DFT-PBEsol run on Zr2GeSiO8 (I-4) finished: mean atomic volume = 10.1 A^3/atom
DFT (LDA) run on monoclinic Pd2Ni2GeSi3 (Pm) (remark: doubtful: it includes the strain energy of another functional's geometry) finished: ΔH_f = -0.52 eV/atom
DFT-PBE run on trigonal ordered Sn0.25Si0.25Ge0.5 (P3m1), +2.4% uniaxial deformation along [11-20] finished: lowest zone-center optical phonon frequency (negative if imaginary) = 40.63 1/cm
DFT-PBEsol run on rhombohedral GeSi13 (R3m), (0001) in-plane biaxial strain of +3.6%, no out-of-plane cell relaxation finished: elastic strain energy = 35.01 meV per atom, avg. in-plane stress (+ = tension) = 7.143 GPa
PET-OMat-S (machine-learned potential) run on In8SeSTe6 (Cmm2), +1.5% uniaxial strain along [010] finished: elastic strain energy = 0.599 meV per atom, σ (uniaxial, tension positive) = 0.380 GPa
AM05 run on cubic ReSTe (F-43m) finished: mean atomic volume = 21.3 A^3/atom [experiment: volume 21.11 Å³/atom (296 K, diffraction)]
DFT (LDA) run on cubic PdAuAgIn (F-43m), -1.5% (111) biaxial strain finished: D(E) averaged from about 0.2 eV below to about 0.2 eV above E_F = 0.308 states/eV per atom, average v_F = 11.84 10⁵ m/s, elastic strain energy = 6.959 meV per atom, avg. in-plane stress (+ = tension) = -4.415 GPa
RPBE run on tetragonal TiHfCN (P4/mmm) finished: mean atomic volume = 11.4 A^3/atom
DFT-PBE run on hexagonal NdAuPb (P63mc) finished: magnetization M = 1.17 Bohr magnetons per atom
DFT-PBEsol run on HfWTi2Si4 (Pm) finished: a-axis lattice constant = 4.999 angstrom, lattice constant b = 3.707 angstrom, c-axis lattice parameter = 6.446 angstrom, ρ_calc = 7.931 g/cm3, mean nearest-neighbor separation = 2.487 angstrom, β angle of the conventional unit cell = 91.20 degrees
DFT (r2SCAN) run on zinc-blende cadmium selenide (F-43m), +1.5% (111) biaxial strain finished: mean atomic volume = 29.3 A^3/atom [experiment: unstrained CdSe (P63mc): volume 28.05 Å³/atom (diffraction)]
DFT-PBE run on cubic Mg2AuAg (Fm-3m), -1.5% (111) biaxial strain finished: mean atomic volume = 17.8 A^3/atom
DFT (LDA) run on rhombohedral AuRuC2O6 (R-3) (remark: doubtful) finished: magnetization M = 0.10 Bohr magnetons per atom
DFT (r2SCAN) run on rhombohedral Sc2InGaO6 (R3), (0001) in-plane biaxial strain of +1.5%, no out-of-plane cell relaxation finished: computed band gap = 3.66 eV
DFT (r2SCAN) run on tetragonal CoNiF6 (P42nm) finished: magnetization M = 0.38 Bohr magnetons per atom
DFT-PBEsol run on tetragonal ordered In0.2Ga0.8As (I-4m2), -2% (110) biaxial strain finished: elastic strain energy = 6.724 meV per atom, avg. in-plane stress (+ = tension) = -2.254 GPa